{"formula": "OsSe2", "sg": "Pa-3", "case": "neutral vacant Se site (Va_Se), 24-atom supercell, Os-rich conditions", "xc": "DFT-r2SCAN", "defect formation enthalpy ΔH_f [eV]": 3.9}
{"formula": "HfZrTiGeO8", "sg": "I-4", "xc": "DFT-PBE", "hole effective mass (harmonic mean over directions) [mₑ]": 2.141, "G_VRH [GPa]": 53.60, "Young's modulus (Voigt–Reuss–Hill average) [GPa]": 147.7, "elastic stiffness coefficient c11 [GPa]": 373.8, "elastic stiffness coefficient c12 [GPa]": 170.9, "elastic stiffness coefficient c13 [GPa]": 118.0}
{"formula": "Hf2CSn MAX phase", "sg": "P6_3/mmc", "case": "In on the Sn site (In_Sn), 1/8 substitution", "xc": "PET-MAD-S 1.6 (machine-learned potential)", "substitutional energy [eV]": 0.1}
{"formula": "ordered Mg0.5Zn0.5O(010) surface", "sg": "Pmc2_1", "case": "film thickness 5.6 Å", "xc": "DFT-PBEsol", "valence band maximum below the vacuum level [eV]": 5.5}
{"formula": "YAuSn", "case": "(10-10)-oriented slab, with a thickness of about 8 Å", "xc": "DFT-PBE", "density of electronic states g(E) within roughly 0.2 eV on either side of the Fermi level [states/eV per atom]": 0.524}
{"formula": "RbFe2As2(101) surface", "sg": "I4/mmm", "case": "film thickness 10.7 Å", "xc": "DFT-PBEsol", "remark": "doubtful", "magnetic moment [μ_B/atom]": 0.3}
{"formula": "orthorhombic BaCl2", "sg": "Pnma", "case": "(001) surface, 9.4 Å film", "xc": "LAK", "conduction band minimum below the vacuum level [eV]": 1.3}
{"formula": "LiNbO3-type LiTaO3", "case": "Zr on the Ta site (Zr_Ta), 1/8 substitution", "observed": "undoped LiTaO3 (R3c): optical gap = 4.64 eV (single crystal, optical absorption)", "xc": "DFT-HSE06", "theoretical largest energy gap near the Fermi level [eV]": 4.924, "theoretical highest occupied to lowest unoccupied eigenvalue gap [eV]": 0.000, "total spin magnetic moment of the cell [μ_B]": 1, "maximum local spin moment [μ_B]": 0.156}
{"formula": "HfN(10-10) surface", "sg": "P6_3/mmc", "case": "film thickness 8.1 Å", "xc": "DFT-PBE", "density of electronic states g(E) within roughly 0.2 eV on either side of the Fermi level [states/eV per atom]": 0.345}
{"formula": "Sc3Al2GaN6", "sg": "R3", "case": "neutral vacant Sc site (Va_Sc), 24-atom supercell, referenced to the pure elements", "xc": "DFT-r2SCAN", "defect formation enthalpy ΔH_f [eV]": 10.1}
{"formula": "TiVGe2Si2", "sg": "F222", "xc": "DFT-r2SCAN", "formation enthalpy [eV atom⁻¹]": -0.3}
{"formula": "GeSi5N8", "sg": "Pm", "case": "O substituting for N (site 3 of 8), 1 in 16", "xc": "DFT-r2SCAN", "maximum local spin moment [μ_B]": 0.148}